DFT results

- polar orthorhombic zirconium dioxide, -2.4% axial strain in the [100] direction: HSE06@PBE calculated bandgap 5.80 eV [measured: ZrO2 (phase not stated): band gap 5.8 eV (gate oxide)]
- CdI2-type hafnium disulphide, -1% axial strain in the [11-20] direction: HSE06@PBE calculated bandgap 1.68 eV [measured: unstrained HfS2 (1T layered, P-3m1): band gap 2.0 eV]
- rhombohedral Li2SnWO6 (space group R3): DFT-PBE (remark: doubtful) calculated bandgap 2.67 eV
- trigonal PtRu2 (space group P-3m1): DFT-PBE calculated bandgap 0.00 eV
- InGaO3 (space group R-3), +2.4% biaxial strain in the (0001) plane, other dimensions held: revPBE+D3(BJ) calculated bandgap 1.45 eV [measured: unstrained InGaO3 (β-Ga2O3 type, C2/m): band gap 3.3 eV (approximate)]
- germanium monotelluride (GeTe), two-dimensional crystal: optB88-vdW calculated bandgap 0.88 eV
- monoclinic GaAlS3 (space group Cc), +1.5% (001) biaxial strain, out-of-plane dimension fixed: PBE0@PBE calculated bandgap 4.03 eV
- cubic KTO (KTaO3) (space group Pm-3m): WC calculated bandgap 2.15 eV [measured: band gap 3.5 eV (perovskite)]
- CuPt-ordered InAlP2: DFT-PBEsol calculated bandgap 1.27 eV [measured: Al0.5In0.5P (alloy, F-43m): smallest direct gap 2.69 eV (film, 5 K)]
- monoclinic Cs2Rb2NCl (space group Pm): DFT-PBEsol calculated bandgap 0.00 eV
- SnGeSe4, sheet, -2.4% biaxial strain in its plane: DFT (LDA) (remark: doubtful: the gap is so narrow that the bands may be crossed or inverted) calculated bandgap 0.03 eV
- hexagonal Nb4InC3 (space group P6_3/mmc), +1.6% axial strain in the [0001] direction: DFT-r2SCAN calculated bandgap 0.00 eV
- tetragonal PbMgO2 (space group P4/nmm): HSEsol calculated bandgap 2.81 eV
- monoclinic Pb3SSe2 (space group C2/m), biaxial ε_∥ = +3.6%, (001) plane: DFT-PBEsol (remark: doubtful: it relaxed to a cell whose proportions differ from the given one's by over 8%) calculated bandgap 0.00 eV
- pyrochlore lanthanum hafnium oxide (space group Fd-3m): DFT (LDA) calculated bandgap 4.23 eV [measured: La2Hf2O7 (Fd-3m): band gap 5.6 eV (film, photoconductivity)]
- cubic Cr6AlSi (space group Pm-3): DFT-PBE calculated bandgap 0.00 eV